rVV10 run on orthorhombic As2S3 (No. 62) finished: density = 3.606 g/cm³, mean distance to the nearest neighbour = 2.337 Å, lattice constant a = 11.38 Å, lattice constant b = 3.630 Å, lattice constant c = 10.96 Å, mean distance from the As site to its first shell of neighbours = 2.506 Å [experiment: As2S3 (orpiment, P21/c): density = 3.4 g/cm³]
r2SCAN meta-GGA run on rhombohedral AlIn2N5Sc2 (No. 160), under 8 GPa pressure finished: static permittivity = 30.8
DFT-LDA run on tetragonal GeNb2Se2Si (No. 115) (remark: doubtful: it includes the strain energy of another functional's geometry) finished: energy of mixing from NbSiSe and NbGeSe in the P4/nmm structure = 10.98 meV/atom
SevenNet-l3i5 (machine-learned potential) run on Mg2Cu3PtZn6 (Imm2) finished: highest zone-centre vibration of the computed cell = 276.9 cm⁻¹, energy of mixing from MgPt2Zn3 and MgCu2Zn3 in the P6/mmm structure = -12.20 meV/atom
HSE06 hybrid DFT run on Mg4TiAg (P4/mmm), on the lattice of Mg4ScAg finished: calculated band gap = 0.00 eV
r2SCAN meta-GGA run on MgNbGa2 (P4/mmm), on the lattice of MgZrGa2 (remark: without LO-TO splitting) finished: top optical phonon = 281 cm⁻¹
DFT (PBEsol) run on orthorhombic AlGaSnY (No. 47) (remark: without LO-TO splitting) finished: top optical phonon = 247 cm⁻¹
HSE06+BSE run on rhombohedral AlLa2LuO6 (No. 148) (remark: doubtful) finished: binding energy of the lowest direct exciton = 0.567 eV, energy of the lowest bright exciton = 5.593 eV, refractive index at 589 nm with excitons = 2.129
DFT (PBEsol) run on Mg2Hg4Se5S (Cm) finished: shear modulus (Hill average) = 14.15 GPa, Young's modulus (Hill average) = 38.83 GPa, highest zone-centre vibration of the computed cell = 335.9 cm⁻¹, energy of mixing from MgHg2S3 and MgHg2Se3 in the Cmc21 structure = -4.410 meV/atom, Poisson's ratio (Hill average) = 0.372, longitudinal speed of sound in a polycrystal = 3.272 km/s
SCAN+rVV10 run on trigonal S3SeSnV (No. 156) finished: density of states within about 0.2 eV of the Fermi level = 0.210 states/eV per atom, spin polarisation near the Fermi level = 88.79 %, largest spin moment on one atom = 1.383 μB
PET-MAD-S 1.6+D3(BJ) (machine-learned potential) run on tetragonal GaH5K2 (No. 123) finished: volume = 15.1 Å³ per atom
DFT-LDA run on rhombohedral ordered In0.5Ga0.5S (No. 160), uniaxial strain ∥ [0001]: +1% finished: volume = 22.9 Å³ per atom
DFT (PBEsol) run on tetragonal EuIr2Ti2 (No. 139) finished: calculated band gap = 0.00 eV
PBEsol+DMFT run on CrW2Ni9 (P-3m1) finished: largest lasting moment of a d shell in the paramagnet = 3.997 μB, largest instantaneous moment of a d shell = 4.132 μB
SevenNet-0 (machine-learned potential) run on AgSnSeF (P4/nmm) finished: volume = 20.6 Å³ per atom
DFT (PBEsol) run on triclinic AsNb4O16Sb3 (No. 1) finished: shear modulus (Hill average) = 28.72 GPa, Young's modulus (Hill average) = 74.81 GPa, Poisson's ratio (Hill average) = 0.302, longitudinal speed of sound in a polycrystal = 4.296 km/s, transverse speed of sound in a polycrystal = 2.286 km/s
r2SCAN meta-GGA run on MgCN2 (R-3m) finished: volume = 10.8 Å³ per atom
BEEF-vdW run on cubic As4HfIr4Zr3 (No. 215) finished: shear modulus (Hill average) = 56.95 GPa, Young's modulus (Hill average) = 151.7 GPa, highest zone-centre vibration of the computed cell = 235.2 cm⁻¹, energy of mixing from ZrIrAs and HfIrAs in the F-43m structure = -0.222 meV/atom, Poisson's ratio (Hill average) = 0.332, longitudinal speed of sound in a polycrystal = 4.583 km/s
r2SCAN meta-GGA run on Sr3PbS4 (Pmmm), on the lattice of Sr3PbSe4 finished: mean distance to the nearest neighbour = 3.122 Å, mean distance from the S site to its 6 nearest neighbours = 3.128 Å
HSE06 hybrid DFT run on B20 RuSi, uniaxial strain ∥ [001]: +3% finished: volume = 13.0 Å³ per atom
r2SCAN meta-GGA run on tetragonal SZr (No. 129) finished: density of states within about 0.2 eV of the Fermi level = 0.656 states/eV per atom
HSE06 hybrid DFT run on GeSi5N8 (F-43m), +1.6% uniaxial strain along [111] finished: calculated band gap = 4.71 eV
HISS run on orthorhombic CdS2SeZn2 (No. 21), +1.5% equibiaxial strain in (001) finished: calculated smallest direct gap = 2.363 eV, energy relative to the unstrained cell = 3.396 meV/atom, mean in-plane stress, positive in tension = 1.776 GPa
rVV10 run on orthorhombic FOSb (No. 33) finished: volume = 17.0 Å³ per atom [experiment: FOSb (Pnma): volume = 16.62 Å³/atom (diffraction)]
DFT (PBEsol) run on orthorhombic CeGa6Ir2La (No. 38), -1% equibiaxial strain in (001) finished: density of states within about 0.2 eV of the Fermi level = 0.928 states/eV per atom, energy relative to the unstrained cell = 1.081 meV/atom, mean in-plane stress, positive in tension = -1.046 GPa
DFT (PBEsol) run on tetragonal CdCsP (No. 129) finished: lowest optical phonon at the zone centre (negative if imaginary) = 57.63 cm⁻¹, mean lattice thermal conductivity at 300 K = 2.313 W/(m K), lattice thermal conductivity across the c axis at 300 K = 3.009 W/(m K), lattice thermal conductivity along the c axis at 300 K = 0.921 W/(m K), mean lattice thermal conductivity at 300 K with a single isotope of each element = 2.338 W/(m K)
PBEsol+SOC run on tetragonal Al2FeRh3 (No. 123), uniaxial strain ∥ [100]: -1.5% finished: calculated band gap = 0.00 eV
RPA@r2SCAN run on tetragonal BGa3N2P2 (No. 115) finished: energy of formation = -0.39 eV per atom
HSEsol run on orthorhombic CuLa4Ru (No. 65), using the La4RuIr cell parameters finished: calculated band gap = 0.00 eV
v2-sregTM run on tetragonal CsRb2TaTe4 (No. 121) finished: mean electron mass = 0.78 electron masses
SCAN+rVV10 run on monoclinic HfIn2N4Zn (No. 6) finished: mean electron mass = 0.19 electron masses
r2SCAN meta-GGA run on Ga5PAs3Sb (R3m) finished: volume = 23.4 Å³ per atom